DFT results

CaVZnF6 [P312], +3.6% biaxial strain in the (0001) plane | AM05 | volume per atom 13.6 Å³/atom
θ-TaN [P-6m2], +1.5% biaxial strain in the (10-10) plane | r²SCAN+SOC | volume per atom 11.0 Å³/atom [expt.: unstrained TaN (P-6m2): volume 10.78 Å³/atom (diffraction)]